Computed values

NiFe2 [Fm-3m]
functional: r2SCAN
net magnetic moment: 2.3 μB per atom

AlGa5N6 [Cm], biaxial ε_∥ = +4.5%, (100) plane
functional: RPBE
mean electron effective mass: 0.14 electron masses

BP (boron phosphide) [Fmm2]
functional: GFN1-xTB (tight binding)
energy relative to the zinc blende structure: 518.4 meV/atom

Ca3Ti2SnO9 [P4/mmm]
functional: PBEsol
volume: 12 Å³ per atom

beta-silicon nitride
functional: PBE
remark: without LO-TO splitting
highest zone-center phonon frequency: 1028 cm⁻¹
experimental value: highest zone-centre phonon 1045 cm⁻¹ (beta, ceramic, 300 K, micro-Raman)

Si3CGe2 [Cm], +2% biaxial strain in the (010) plane, other dimensions held
functional: WC
density of states within about 0.4 eV of the Fermi level: 0.147 states/eV per atom

Ga3PAs2 [Cm], -1% uniaxial strain along [010]
functional: GFN1-xTB (tight binding)
remark: without LO-TO splitting
highest zone-center phonon frequency: 317 cm⁻¹

Al10RhTi5 [P4mm]
functional: WC
density of states within about 0.4 eV of the Fermi level: 0.523 states/eV per atom

FeSe (iron selenide), sheet
functional: LDA
remark: doubtful
work function: 4.5 eV

FeNi5Pt2 [P4/mmm], biaxial ε_∥ = -0.75%, (001) plane
functional: PBEsol
lattice constant a: 5.070 Å
lattice constant c: 3.641 Å
density: 13.12 g/cm³
mean distance to the nearest neighbour: 2.530 Å
shortest distance from Ni to its first shell of neighbours: 2.526 Å
longest distance from Ni to its first shell of neighbours: 2.559 Å

wurtzite aluminum nitride [P63mc]
functional: PBE
computed smallest direct gap: 4.003 eV
experimental value: band gap 6.0 eV (direct)

Ta [Im-3m]
functional: PBE
density of states within about 0.2 eV of the Fermi level: 1.352 states/eV per atom
mean Fermi velocity: 5.884 10⁵ m/s
shear modulus (Hill average): 65.40 GPa
Young's modulus (Hill average): 176.5 GPa
elastic constant C11: 263.9 GPa
elastic constant C12: 160.6 GPa
experimental value: shear modulus 70 GPa, Young's modulus 186 GPa (wire), C11 261 GPa (bcc, single crystal, 300 K, adiabatic), C12 157 GPa (cubic, single crystal, 298 K, adiabatic)

PbCd2SSe2 [Imm2]
functional: PBE
density: 5.398 g/cm³
mean distance to the nearest neighbour: 2.662 Å
lattice constant a: 4.454 Å
lattice constant b: 13.44 Å
lattice constant c: 6.392 Å
mean distance from the Pb site to its 4 nearest neighbours: 2.922 Å

ordered Cd0.5Hg0.5S0.5Te0.5 [P3m1], biaxial ε_∥ = -1%, (0001) plane
functional: PET-OMat-S (machine-learned potential)
volume: 31 Å³ per atom

O4TaV [Cmmm]
functional: PBEsol
density of states within about 0.2 eV of the Fermi level: 0.553 states/eV per atom
spin polarisation near the Fermi level: 88.37 %
largest spin moment on one atom: 1.672 μB

AlBSb2, sheet
functional: PBE0@PBE
electron affinity: 3.4 eV

HgSe (mercury selenide) [F-43m], at the lattice parameters of HgS
functional: B3PW91
computed smallest direct gap: 0.452 eV
experimental value: unstrained HgSe (F-43m): band gap 0.0 eV (zero-gap material)

β-silicon carbide, external pressure of 4 GPa
functional: PBEsol+D3(BJ)
volume: 10 Å³ per atom
experimental value: SiC (F-43m) at ambient pressure: volume 10.35 Å³/atom (diffraction)

Al3NiPt [P3m1]
functional: PET-OMat-S (machine-learned potential)
formation energy: -0.8 eV per atom

MoS2, sheet, +1.6% biaxial strain in its plane
functional: PBEsol
energy relative to the unstrained cell: 7.254 meV/atom
mean in-plane stress, positive in tension: 2.628 N/m

C2MoSi [P63mc]
functional: PBEsol
lattice constant a: 3.088 Å
lattice constant c: 11.12 Å
density: 5.351 g/cm³
mean distance to the nearest neighbour: 1.928 Å
shortest distance from C to its first shell of neighbours: 1.873 Å
longest distance from C to its first shell of neighbours: 2.094 Å

AlRh3 [P-6m2]
functional: MACE-MPA-0 (machine-learned potential)
volume: 14 Å³ per atom

GaN3ScY [P3m1]
functional: PET-MAD-S 1.6 (machine-learned potential)
elastic constant C44: 84.30 GPa
Poisson's ratio (Hill average): 0.307
longitudinal speed of sound in a polycrystal: 7.169 km/s
transverse speed of sound in a polycrystal: 3.781 km/s
elastic Debye temperature: 554.2 K

CHf2N3Ti2 [R3m], biaxial ε_∥ = -1%, (0001) plane
functional: PBE
volume: 11 Å³ per atom

ordered Sn0.5Ge2Si0.5N4 [C2/m], +2.4% (010) biaxial strain, out-of-plane dimension fixed
functional: PBE
computed band gap: 0.6 eV

RbZnVF6 [Imma]
functional: PBE+U
lattice constant a: 7.330 Å
lattice constant b: 7.597 Å
lattice constant c: 10.60 Å

CHf4N2 [Cmme], biaxial ε_∥ = +0.8%, (001) plane
functional: SevenNet-0 (machine-learned potential)
energy relative to the unstrained cell: 1.664 meV/atom
mean in-plane stress, positive in tension: 2.382 GPa

COScTa [P-6m2]
functional: MACE-MPA-0 (machine-learned potential)
lowest optical phonon at the zone centre (negative if imaginary): 76.33 cm⁻¹

hexagonal GaInO3, biaxial ε_∥ = -4.5%, (11-20) plane
functional: HSE06@PBE
computed band gap: 3.6 eV
experimental value: unstrained GaInO3 (β-Ga2O3 type, C2/m): band gap 3.3 eV (approximate)

HfPtS4 [P2/m]
functional: optB88-vdW
remark: doubtful
hole mass (harmonic mean over directions): 0.641 m_e

Sn (tin) [Pm-3m], external pressure of 1 GPa
functional: PBE+D3(BJ)
shear modulus (Hill average): 14.05 GPa
Young's modulus (Hill average): 39.01 GPa
elastic constant C11: 139.5 GPa
elastic constant C12: 17.16 GPa
elastic constant C44: 1.62 GPa
Poisson's ratio (Hill average): 0.388
experimental value: Sn (I41/amd) at ambient pressure: Young's modulus 55 GPa (298 K), Poisson's ratio 0.34 (298 K); Sn (β (tetragonal), I41/amd) at ambient pressure: shear modulus 20.6 GPa

ordered Ta0.5Nb0.5SbO5 [Pm], biaxial ε_∥ = +0.75%, (100) plane
functional: PBEsol
lattice constant a: 3.845 Å
lattice constant b: 3.856 Å
lattice constant c: 13.13 Å
density: 5.780 g/cm³
mean distance to the nearest neighbour: 1.927 Å
shortest distance from O to its first shell of neighbours: 1.856 Å